WO2 in Fm-3m (+0.5% biaxial strain in the (001) plane) was studied in DFT-HSE06, where its volume equals 9.5 Å³/atom. In experiments on unstrained WO2 (P21/c), the volume is 11.09 Å³/atom (diffraction). Within DFT-HSE06, monoclinic Br2HfI4In2 in #12 is found to have a volume of 40.5 Å³/atom. trigonal Ga2Ni2Pb in #164 was studied in PET-OMat-S (machine-learned potential), where its elastic constant C44 equals 28.89 GPa, its Poisson's ratio (Hill average) equals 0.383, its longitudinal speed of sound in a polycrystal equals 3.663 km/s, its transverse speed of sound in a polycrystal equals 1.595 km/s and its elastic Debye temperature equals 209.8 K. Within DFT-r2SCAN, orthorhombic Cd6S5Se in #25 is found to have a volume of 25.9 Å³/atom. trigonal Mg3STe2 in #164 (-1% biaxial strain in the (10-10) plane) was studied in PET-OMAD-S+D3(BJ) (machine-learned potential), where its volume equals 21.5 Å³/atom. Within PET-OMAD-S (machine-learned potential), LuAl in Pm-3m (remark: without LO-TO splitting) is found to have a highest zone-center phonon frequency of 237 cm-1. Within vdW-DF-cx, Au3Cu in P63/mmc is found to have a volume of 16.2 Å³/atom. Experiment gives Au3Cu (Pm-3m) a volume of 17.07 Å³/atom (diffraction). Within PET-OMAD-S (machine-learned potential), Sc3ZnGa2 in P4/mmm is found to have an elastic constant C44 of 74.45 GPa, a Poisson's ratio (Hill average) of 0.272, a longitudinal speed of sound in a polycrystal of 5.153 km/s, a transverse speed of sound in a polycrystal of 2.883 km/s and an elastic Debye temperature of 364.2 K. Within PET-MAD-S 1.6 (machine-learned potential), hexagonal HfN4RuZr2 in #187 (remark: without LO-TO splitting) is found to have a highest zone-center phonon frequency of 611 cm-1. monoclinic Hg2MgS5SeZn3 in #8 was studied in PET-OMAD-S (machine-learned potential), where its shear modulus (Hill average) equals 21.78 GPa, its Young's modulus (Hill average) equals 58.62 GPa, its highest zone-centre vibration of the computed cell equals 351.5 cm⁻¹, its energy of mixing from MgZn5S5Se and MgHg5S5Se in the Cm structure equals 10.28 meV/atom, its Poisson's ratio (Hill average) equals 0.346 and its longitudinal speed of sound in a polycrystal equals 4.139 km/s. Within DFT-HSE06, trigonal C2Ge2TaV3 in #156 is found to have a lowest optical phonon at the zone centre (negative if imaginary) of 106.3 cm⁻¹. Within HSEsol, Ga3Al2AsSb4 in Imm2 (-1.5% uniaxial strain along [010]) is found to have a computed smallest direct gap of 0.907 eV.